Relaxed structures from a DFT study of Er on Te's site in TeO2 (P41212)

They can include metastable forms and reference structures, such as a clean host or a free molecule. Learned potentials proposed many of the starting structures, and made any amorphous part.

A periodic cell (ErO32Te15, net moment 1 μB), relaxed in HSE06 with forces of up to 0.12 eV/Å left:
48
Lattice="-9.6885 0 0 0 -9.6885 0 -4.8443 -4.8443 7.7035" pbc="T T T"
Te -9.495 -4.754 0.01
Te -4.677 -4.672 0.011
Er -0.126 -0.079 0.019
O -8.101 -6.147 0.514
O -8.015 -1.295 0.472
O -2.982 -1.109 0.469
O -3.149 -5.926 0.613
O -4.173 -8.411 1.387
O -8.931 -3.693 1.448
O -4.194 -3.456 1.37
O -9 -8.532 1.659
Te -7.584 -7.301 1.939
Te -7.423 -2.304 1.896
Te -2.589 -2.312 1.883
Te -2.596 -7.099 1.974
O -10.837 -10.354 2.231
O -10.88 -5.587 2.414
O -6.134 -10.352 2.466
O -6.097 -5.518 2.522
O -8.568 -11.442 3.294
O -3.612 -11.381 3.319
O -8.512 -6.619 3.438
O -3.666 -6.564 3.408
Te -9.823 -9.85 3.736
Te -9.773 -5.06 3.829
Te -5.005 -9.834 3.861
Te -5.036 -4.916 3.89
O -11.384 -3.685 4.241
O -11.415 -8.515 4.263
O -6.507 -8.475 4.43
O -6.626 -3.647 4.367
O -10.507 -10.925 5.169
O -5.519 -10.965 5.259
O -10.417 -6.082 5.266
O -5.508 -5.916 5.46
Te -11.959 -12.405 5.708
Te -11.946 -7.456 5.724
Te -7.148 -12.233 5.792
Te -7.1 -7.394 5.836
O -8.473 -4.14 6.245
O -13.305 -3.942 6.162
O -13.218 -9.068 6.309
O -8.328 -8.996 6.359
O -10.855 -12.867 7.146
O -10.802 -7.988 7.105
O -6.151 -12.819 7.221
O -5.928 -7.797 7.248
Te -9.525 -14.375 7.689

A periodic cell (ErO32Te15, charge -1), relaxed in HSE06:
48
Lattice="-9.6885 0 0 0 -9.6885 0 -4.8443 -4.8443 7.7035" pbc="T T T"
Te -9.495 -4.724 0.021
Te -4.667 -4.667 0
Er -0.073 -0.072 0
O -8.051 -6.05 0.526
O -7.976 -1.305 0.505
O -2.953 -1.087 0.467
O -3.133 -5.958 0.581
O -4.171 -8.399 1.39
O -4.145 -3.477 1.355
O -8.98 -8.433 1.527
O -8.952 -3.651 1.458
Te -7.585 -7.249 1.935
Te -7.382 -2.317 1.916
Te -2.536 -2.255 1.884
Te -2.589 -7.098 1.968
O -10.803 -10.378 2.292
O -10.911 -5.556 2.425
O -6.125 -10.343 2.462
O -6.07 -5.476 2.505
O -8.5 -11.463 3.326
O -3.635 -11.355 3.274
O -8.524 -6.566 3.418
O -3.666 -6.563 3.396
Te -9.755 -9.862 3.811
Te -4.987 -9.831 3.852
Te -9.832 -4.988 3.852
Te -5.018 -4.911 3.893
O -11.407 -8.509 4.308
O -11.411 -3.679 4.287
O -6.51 -8.479 4.429
O -6.618 -3.655 4.378
O -5.498 -10.969 5.243
O -10.321 -10.913 5.199
O -10.4 -6.066 5.28
O -5.534 -5.958 5.412
Te -11.943 -7.432 5.737
Te -12.094 -12.428 5.77
Te -7.162 -12.225 5.788
Te -7.099 -7.38 5.82
O -13.278 -4.135 6.176
O -8.495 -4.107 6.246
O -13.243 -9.014 6.314
O -8.321 -8.989 6.349
O -10.802 -7.977 7.122
O -10.894 -12.896 7.178
O -6.15 -12.82 7.198
O -5.931 -7.797 7.237
Te -9.568 -14.34 7.682

A periodic cell (ErO32Te15, net moment 1 μB), relaxed in HSE06 with forces of up to 0.20 eV/Å left:
48
Lattice="-9.6885 0 0 0 -9.6885 0 -4.8443 -4.8443 7.7035" pbc="T T T"
Te -9.516 -4.673 0.013
O -7.952 -1.299 0.5
O -2.969 -1.084 0.451
O -7.981 -5.976 0.559
O -3.131 -5.96 0.591
O -4.144 -3.487 1.34
O -4.216 -8.377 1.399
O -8.787 -8.428 1.506
O -8.985 -3.615 1.456
Te -7.377 -2.307 1.922
Te -2.541 -2.253 1.86
Te -7.545 -7.103 1.981
Te -2.597 -7.101 1.977
O -10.759 -10.357 2.243
O -6.109 -10.367 2.447
O -10.914 -5.57 2.433
O -6.071 -5.662 2.543
O -8.481 -11.468 3.346
O -3.619 -11.355 3.27
O -3.654 -6.567 3.436
O -8.523 -6.553 3.455
Te -9.76 -9.883 3.805
Te -4.974 -9.847 3.842
Te -9.883 -4.938 3.869
Te -5.002 -4.976 3.973
O -11.401 -8.51 4.286
O -11.437 -3.661 4.262
O -6.523 -8.457 4.378
O -6.592 -3.724 4.4
O -5.498 -10.98 5.231
O -10.362 -10.934 5.182
O -10.416 -6.041 5.285
O -5.502 -6.003 5.47
Te -11.931 -7.442 5.722
Te -12.12 -12.417 5.757
Te -7.141 -12.263 5.797
Te -7.138 -7.432 5.814
O -13.352 -4.151 6.035
O -13.254 -9.007 6.305
O -8.305 -9.038 6.317
O -8.53 -4.08 6.251
O -10.769 -7.996 7.09
O -10.98 -12.933 7.188
O -6.128 -12.854 7.212
O -5.96 -7.853 7.235
Te -9.578 -14.337 7.692
Te -9.508 -9.519 7.684
Er -4.892 -4.946 7.686

A periodic cell (ErO32Te15, charge +3), relaxed in HSE06 with forces of up to 0.21 eV/Å left:
48
Lattice="-9.6885 0 0 0 -9.6885 0 -4.8443 -4.8443 7.7035" pbc="T T T"
Te -4.747 -4.746 0.003
Er -0.551 -0.552 0
Te -9.417 -4.739 0.1
O -8.163 -1.103 0.525
O -3 -1.149 0.465
O -3.046 -5.794 0.581
O -8.226 -6.244 0.831
O -4.257 -8.169 1.224
O -4.327 -3.571 1.44
O -8.952 -3.576 1.501
Te -2.716 -2.428 1.848
Te -7.455 -2.131 1.883
Te -2.639 -6.966 1.956
O -10.913 -10.482 2.219
Te -7.483 -7.23 2.244
O -6.118 -10.287 2.423
O -10.781 -5.662 2.41
O -9.01 -8.736 2.496
O -5.977 -5.626 2.555
O -3.666 -11.395 3.296
O -8.508 -11.257 3.424
O -3.608 -6.246 3.464
Te -9.9 -9.911 3.639
O -8.336 -6.455 3.692
Te -5.004 -9.846 3.854
Te -9.795 -4.951 3.853
O -11.295 -3.489 4.013
Te -5.067 -5.054 4.064
O -11.089 -8.45 4.24
O -6.415 -3.664 4.279
O -6.554 -8.513 4.413
O -10.468 -10.819 5.15
O -3.891 -4.162 5.203
O -5.444 -10.964 5.283
O -10.508 -5.936 5.296
Te -12.073 -12.325 5.46
O -5.634 -6.069 5.485
Te -11.81 -7.482 5.748
Te -6.973 -12.303 5.822
Te -7.273 -7.557 5.859
O -8.42 -4.11 6.204
O -8.414 -9.165 6.273
O -13.015 -9.101 6.48
O -11.089 -13.07 6.874
O -10.64 -7.889 7.126
O -5.947 -13.009 7.181
O -5.992 -7.837 7.242
Te -9.583 -14.26 7.605

A periodic cell (ErO32Te15, charge +2, net moment 1 μB), relaxed in DD-RSH-CAM with forces of up to 0.30 eV/Å left:
48
Lattice="-9.6885 0 0 0 -9.6885 0 -4.8443 -4.8443 7.7035" pbc="T T T"
Te -9.432 -4.69 0.018
O -7.797 -5.853 0.467
O -2.964 -1.136 0.49
O -8.717 -8.432 0.599
O -3.166 -5.912 0.596
O -8.183 -1.31 0.563
O -4.089 -8.408 1.381
O -4.193 -3.486 1.357
O -9.02 -3.658 1.483
Te -7.275 -6.906 1.911
Te -2.676 -2.35 1.895
Te -7.474 -2.289 1.914
Te -2.651 -7.019 1.99
O -10.784 -10.346 2.263
O -6.183 -10.395 2.463
O -11.136 -5.434 2.549
O -6.152 -5.459 2.553
O -8.688 -6.601 3.037
O -8.56 -11.45 3.344
O -3.675 -11.395 3.288
O -3.837 -6.553 3.343
Te -9.768 -9.873 3.733
Te -5.058 -9.904 3.849
Te -9.883 -5.04 3.849
Te -5.028 -4.925 3.965
O -11.397 -8.682 4.357
O -6.549 -8.521 4.412
O -6.606 -3.718 4.355
O -11.445 -3.845 4.662
O -10.302 -10.998 5.145
O -10.277 -6.293 5.149
O -5.55 -11.029 5.235
O -5.5 -5.941 5.436
Te -11.862 -7.496 5.709
Te -7.133 -12.32 5.785
Te -11.75 -12.12 5.788
Te -7.194 -7.521 5.804
O -8.503 -4.176 6.215
O -8.331 -9.037 6.342
O -13.252 -8.934 6.318
O -13.276 -13.562 7.099
O -6.154 -13.029 7.136
O -10.757 -8.011 7.103
O -10.698 -12.642 7.232
O -5.981 -7.808 7.21
Te -9.534 -14.277 7.681
Te -9.517 -9.518 7.701
Er -5.33 -5.331 7.701

A periodic cell (ErO32Te15, charge +1), relaxed in DD-RSH-CAM with forces of up to 0.25 eV/Å left:
48
Lattice="-9.6885 0 0 0 -9.6885 0 -4.8443 -4.8443 7.7035" pbc="T T T"
Te -9.487 -4.763 0.029
Te -4.726 -4.633 0.145
Er -0.396 -0.184 0.198
O -8.173 -1.25 0.534
O -2.753 -0.967 0.506
O -8.02 -6.03 0.583
O -3.119 -5.726 0.803
O -4.168 -3.247 1.247
O -4.279 -8.186 1.255
O -9.014 -3.651 1.438
O -9.054 -8.456 1.544
Te -2.566 -2.271 1.845
Te -7.648 -7.334 1.868
Te -7.508 -2.284 1.883
Te -2.652 -6.954 2.08
O -10.771 -10.368 2.363
O -6.167 -10.391 2.452
O -10.82 -5.703 2.466
O -5.732 -5.285 2.561
O -3.584 -11.3 3.25
O -8.539 -11.463 3.358
O -8.405 -6.58 3.396
O -3.609 -6.338 3.6
Te -9.769 -9.891 3.845
Te -5.046 -9.87 3.817
Te -9.737 -5.09 3.858
O -11.274 -3.656 4.127
Te -5.049 -5.074 4.207
O -11.384 -8.583 4.38
O -6.6 -8.636 4.472
O -6.467 -3.752 4.462
O -10.453 -11.017 5.187
O -5.452 -11.038 5.195
O -10.378 -6.114 5.254
O -3.925 -4.196 5.318
Te -11.907 -12.311 5.492
O -5.651 -6.142 5.565
Te -7.031 -12.236 5.791
Te -11.925 -7.492 5.777
Te -7.25 -7.625 5.873
O -8.454 -4.031 6.239
O -8.455 -9.155 6.374
O -13.247 -9.002 6.356
O -11.056 -13.126 6.955
O -6.06 -12.808 7.217
O -10.812 -8.007 7.155
O -6.09 -8.017 7.262
Te -9.526 -14.251 7.642

A periodic cell (ErO32Te15, net moment 1 μB), relaxed in DD-RSH-CAM with forces of up to 0.15 eV/Å left:
48
Lattice="-9.6885 0 0 0 -9.6885 0 -4.8443 -4.8443 7.7035" pbc="T T T"
Te -9.481 -4.728 0.016
Te -4.645 -4.647 0.01
Er -0.1 -0.049 0.027
O -8.019 -1.291 0.5
O -3.001 -1.085 0.488
O -8.113 -6.103 0.564
O -3.151 -5.899 0.639
O -4.178 -3.437 1.347
O -4.162 -8.381 1.353
O -8.936 -3.666 1.43
O -8.985 -8.496 1.62
Te -7.601 -7.276 1.939
Te -7.449 -2.295 1.909
Te -2.613 -2.278 1.875
Te -2.617 -7.074 1.974
O -10.851 -10.353 2.252
O -10.9 -5.604 2.437
O -6.165 -10.372 2.494
O -6.123 -5.546 2.566
O -8.596 -11.438 3.274
O -3.635 -11.362 3.288
O -8.544 -6.618 3.413
O -3.683 -6.552 3.387
Te -9.844 -9.873 3.743
Te -9.799 -5.085 3.829
Te -5.037 -9.858 3.857
Te -5.054 -4.946 3.901
O -11.411 -8.548 4.298
O -11.378 -3.705 4.251
O -6.605 -3.673 4.397
O -6.493 -8.493 4.453
O -10.524 -10.966 5.131
O -5.537 -10.986 5.232
O -10.431 -6.109 5.239
O -5.509 -5.942 5.444
Te -11.925 -12.417 5.695
Te -11.923 -7.482 5.729
Te -7.136 -12.252 5.783
Te -7.073 -7.41 5.832
O -13.274 -3.941 6.173
O -13.195 -9.056 6.346
O -8.446 -4.134 6.264
O -8.302 -8.979 6.383
O -10.822 -12.866 7.105
O -10.773 -8.002 7.08
O -6.141 -12.818 7.196
O -5.913 -7.813 7.222
Te -9.507 -14.348 7.684

A periodic cell (ErO32Te15, charge -1), relaxed in DD-RSH-CAM with forces of up to 0.20 eV/Å left:
48
Lattice="-9.6885 0 0 0 -9.6885 0 -4.8443 -4.8443 7.7035" pbc="T T T"
Te -9.467 -4.698 0.024
Te -4.64 -4.64 0
Er -0.064 -0.064 0
O -7.983 -1.292 0.525
O -2.94 -1.063 0.49
O -8.076 -6.029 0.557
O -3.139 -5.923 0.614
O -4.129 -3.446 1.327
O -4.161 -8.368 1.358
O -8.944 -3.63 1.44
O -8.997 -8.413 1.508
Te -7.628 -7.24 1.93
Te -7.406 -2.301 1.92
Te -2.553 -2.231 1.882
Te -2.609 -7.07 1.968
O -10.812 -10.383 2.305
O -6.148 -10.359 2.49
O -10.934 -5.565 2.452
O -6.092 -5.492 2.529
O -3.655 -11.337 3.246
O -8.519 -11.451 3.303
O -8.555 -6.558 3.389
O -3.684 -6.548 3.375
Te -9.78 -9.887 3.809
Te -5.008 -9.852 3.852
Te -9.853 -5.008 3.852
Te -5.043 -4.936 3.894
O -11.392 -8.527 4.329
O -11.402 -3.709 4.314
O -6.607 -3.674 4.401
O -6.493 -8.498 4.459
O -5.515 -10.991 5.215
O -10.337 -10.935 5.175
O -10.41 -6.089 5.252
O -5.539 -5.967 5.399
Te -11.915 -7.453 5.736
Te -12.085 -12.472 5.774
Te -7.145 -12.25 5.785
Te -7.075 -7.397 5.822
O -13.258 -4.153 6.196
O -13.212 -9.005 6.347
O -8.475 -4.099 6.263
O -8.29 -8.974 6.377
O -10.873 -12.921 7.147
O -10.767 -7.983 7.09
O -6.136 -12.827 7.179
O -5.907 -7.784 7.214
Te -9.543 -14.311 7.68

A periodic cell (ErO32Te15, net moment 1 μB), relaxed in DD-RSH-CAM with forces of up to 0.17 eV/Å left:
48
Lattice="-9.6885 0 0 0 -9.6885 0 -4.8443 -4.8443 7.7035" pbc="T T T"
Te -9.495 -4.655 0.016
O -7.952 -1.284 0.52
O -2.961 -1.061 0.481
O -7.983 -5.942 0.599
O -3.147 -5.93 0.62
O -4.125 -3.454 1.31
O -4.205 -8.356 1.364
O -8.981 -3.589 1.431
O -8.785 -8.383 1.494
Te -7.4 -2.289 1.924
Te -2.558 -2.226 1.866
Te -7.558 -7.067 1.995
Te -2.624 -7.078 1.972
O -10.772 -10.357 2.263
O -6.131 -10.389 2.473
O -10.945 -5.583 2.463
O -6.103 -5.685 2.569
O -3.638 -11.34 3.247
O -8.502 -11.456 3.32
O -3.684 -6.566 3.406
O -8.544 -6.537 3.437
Te -9.773 -9.895 3.803
Te -4.999 -9.882 3.842
Te -9.916 -4.955 3.87
Te -5.019 -4.998 3.959
O -11.389 -8.525 4.311
O -11.435 -3.689 4.29
O -6.505 -8.484 4.41
O -6.588 -3.756 4.421
O -10.372 -10.953 5.147
O -5.516 -11.013 5.205
O -10.43 -6.062 5.259
O -5.499 -6.014 5.443
Te -11.908 -7.46 5.725
Te -12.112 -12.45 5.762
Te -7.131 -12.293 5.789
Te -7.116 -7.456 5.813
O -13.327 -4.157 6.056
O -13.227 -8.994 6.338
O -8.279 -9.025 6.344
O -8.51 -4.08 6.277
O -10.739 -8.003 7.059
O -10.95 -12.952 7.151
O -6.125 -12.857 7.193
O -5.932 -7.858 7.203
Te -9.567 -14.326 7.691
Te -9.483 -9.489 7.686
Er -4.871 -4.93 7.676

A periodic cell (ErO32Te15, charge +3), relaxed in DD-RSH-CAM with forces of up to 0.17 eV/Å left:
48
Lattice="-9.6885 0 0 0 -9.6885 0 -4.8443 -4.8443 7.7035" pbc="T T T"
Te -4.717 -4.717 0.002
Er -0.589 -0.591 0.001
Te -9.384 -4.735 0.107
O -2.993 -1.146 0.467
O -8.21 -1.097 0.556
O -3.071 -5.746 0.656
O -8.23 -6.209 0.878
O -4.258 -8.137 1.183
O -4.333 -3.513 1.389
O -8.959 -3.569 1.484
Te -2.755 -2.413 1.829
Te -7.489 -2.113 1.891
Te -2.658 -6.935 1.984
O -10.925 -10.452 2.222
Te -7.48 -7.187 2.271
O -10.798 -5.689 2.445
O -6.164 -10.307 2.46
O -8.96 -8.729 2.591
O -5.989 -5.614 2.586
O -3.69 -11.376 3.255
O -8.554 -11.271 3.386
O -3.639 -6.239 3.454
Te -9.906 -9.915 3.618
O -8.338 -6.423 3.69
Te -5.031 -9.874 3.854
Te -9.809 -4.964 3.853
O -11.265 -3.493 4.014
Te -5.071 -5.062 4.086
O -11.082 -8.482 4.251
O -6.427 -3.71 4.319
O -6.534 -8.535 4.452
O -10.459 -10.832 5.118
O -3.884 -4.114 5.11
O -5.463 -11.009 5.246
O -10.534 -5.953 5.261
Te -12.03 -12.323 5.434
O -5.607 -6.08 5.483
Te -11.779 -7.501 5.722
Te -6.958 -12.334 5.815
Te -7.257 -7.598 5.877
O -8.414 -4.116 6.222
O -8.357 -9.174 6.319
O -12.982 -9.103 6.523
O -11.053 -13.073 6.827
O -5.941 -13.056 7.148
O -10.591 -7.914 7.05
O -5.991 -7.833 7.239
Te -9.579 -14.229 7.599
